Simulation summary

compound & space group & observed & functional & result \\
\hline
brucite MDH & P-3m1, No. 164 & - & hybrid DFT (HSE06) & calculated VBM–CBM gap 6.12 eV \\
B2 caesium iodide & - & static permittivity = 6.62 (CsCl structure, 350 K) & DFT-PBEsol & static εr 7.8 \\
Na2In2GeS6 & Cc & band gap = 3.17 eV (powder, 298 K, UV-vis diffuse reflectance) & r2SCAN0 & calculated direct band gap 4.45 eV \\
orthorhombic vanadium hemicarbide & - & VC0.5 (alloy, orthorhombic, Pbcn): Debye temperature = 490 K (calorimetric) & optB86b-vdW & longitudinal sound speed 8.42 km s⁻¹; vT 4.56 km s⁻¹; TD 686 K \\
Rh2Lu Laves phase & - & - & r2SCANh & net spin moment 0.00 μ_B/atom \\
IrS2 (iridium disulphide) & Pnma, No. 62 & optical gap = 0.9 eV (298 K) & B3LYP & calculated direct band gap 1.80 eV \\
orthorhombic chromium monoboride & - & - & LAK & site-resolved spin magnetic moment of Cr 1.17 μB \\
Ba (elemental barium) & Im-3m, No. 229 & shear modulus = 4.9 GPa (bcc), Young's modulus = 12.8 GPa (A2, 298 K), Poisson's ratio = 0.28 (bcc), C11 = 12.6 GPa (single crystal), C12 = 8 GPa (single crystal) & DFT-PBEsol & G (polycrystalline average) 6.24 GPa; tensile modulus (isotropic) 15.3 GPa; ν_iso 0.225; elastic stiffness coefficient c11 12.6 GPa; elastic stiffness coefficient c12 7.6 GPa; elastic stiffness coefficient c13 7.6 GPa \\
AlOCl (aluminum chloride oxide) & Pmmn, No. 59 & a = 3.61, b = 3.62, c = 7.67 Å (diffraction, on the paper's own axes) & SCAN & lattice parameter along the a axis 3.140 Å; cell length b 3.614 Å; unit-cell edge length c 7.980 Å \\
KAl3S2O14H6 & R-3m, No. 166 & formation enthalpy = -5170 kJ/mol, or -2.0608 eV/atom (alunite, 298 K) & PBE0 & E_f -1.93 eV per atom \\
antifluorite Na2Se & Fm-3m & formation enthalpy = -342 kJ/mol (298 K, thermochemical tables) & MS2 & E_f -1.15 eV per atom \\
D022 vanadium trialuminide & I4/mmm, No. 139 & formation enthalpy = -111 kJ/mol (at 298 K, by calorimetry) & DFT (r2SCAN) & E_f -0.34 eV per atom \\